## hafnium oxysulfide (P2$_1$3), uniaxial [001] strain of -3%
r2SCAN results
remark: without LO-TO splitting
top zone-centre optical mode: 615 cm-1

## Rh$_4$BiP$_3$S$_4$ (P1), ordering with P1 symmetry, 42% of pairs unlike
LAK results
remark: doubtful: it includes the strain energy of another functional's geometry
energy difference ΔE with respect to the R3 ordered configuration: -7.465 meV per atom

## In3Lu4Ga (P4/mmm)
PBEsol results
volume: 23.0 Å^3/atom

## C15 NbCr$_2$, under an applied pressure of 1.5 GPa
mBEEF results
calculated bandgap: 0.00 eV

## HfTiSi (P4/nmm)
LAK results
DOS near E$_F$ (about ±0.2 eV): 0.747 states/eV per atom

## LuCo$_2$Ga$_2$ (I4/mmm)
PET-OMat-S (machine-learned potential) results
polycrystalline shear modulus in the Voigt-Reuss-Hill approximation: 40.85 GPa
modulus of elasticity (Hill average): 109.7 GPa
elastic stiffness constant C$_{11}$: 152.0 GPa
elastic stiffness constant C$_{12}$: 88.18 GPa
elastic stiffness constant C$_{13}$: 97.65 GPa
elastic stiffness constant C$_{33}$: 177.3 GPa

## CaLaSe$_2$ (P4/mmm), +1.5% biaxial strain in (001), no Poisson relaxation
LDA results
calculated bandgap: 0.00 eV

## Cu2HgGeS2Se2 (Fmm2)
B3PW91 results
calculated E$_g$ (direct): 1.126 eV

## K3RbMgP2 (R3m)
HSE06 results
calculated bandgap: 1.16 eV

## Rb3CoH6 (Fm-3m)
HSE06 results
strong-absorption onset (α = 10 μm⁻¹): 5.258 eV
R at 589 nm: 8.270 %
refractive index at 589 nm: 1.807
absorption index k at 589 nm: 0.000
refractive index at 193 nm: 1.928
absorption index k at 193 nm: 1.171

## Pd$_5$Cu$_3$ (P4/mmm)
BLYP results
DOS near E$_F$ (about ±0.2 eV): 0.975 states/eV per atom

## Ni$_5$Cu (P$\bar{6}$m2), biaxially strained by +1.5% in the (0001) plane
PBEsol+DMFT results
largest paramagnetic-state d-shell local moment at long times: 0.337 μ_B
maximum short-time (τ = 0) d-shell moment: 1.041 μ_B
mass enhancement m*/m: 2.312

## AgRu (Pm$\bar{3}$m)
RPA@r²SCAN results
remark: doubtful: it includes the strain energy of another functional's geometry
formation energy: 0.86 eV/atom

## NbWPt$_2$Te$_8$ (Pmm2)
OFR2 results
remark: doubtful: it includes the strain energy of another functional's geometry
formation energy: -0.20 eV/atom

## wurtzite carborundum, wurtzite-type initial configuration
non-SCC DFTB (tight binding) results
volume: 10.6 Å^3/atom
expt.: volume = 10.34 Å³/atom (diffraction)

## dhcp Co (P63/mmc), spins ferromagnetic
WC results
calculated bandgap: 0.00 eV
expt.: Co (phase not stated): band gap = 0 eV (a metal, no gap)